silicon, (110) facet, 9.6 Å film, hydrogen-capped / HSE06 / computed VBM–CBM gap: 1.69 eV [measured: bulk Si (diamond cubic, Fd-3m): band gap 1.1 eV]
MgO (F-43m) / HSE06@PBE / computed VBM–CBM gap: 5.06 eV [measured: MgO (rock salt, Fm-3m): band gap 7.7 eV]
AlGaInP3 (Imm2) / r2SCAN / computed VBM–CBM gap: 1.78 eV
ordered In0.6Al0.4P (R3m), (11-20) facet, 4.0 Å film / PBE / computed VBM–CBM gap: 2.01 eV [measured: In0.6Al0.4P (alloy, P63mc): band gap 2.23 eV (nanostructure, 300 K, photoluminescence)]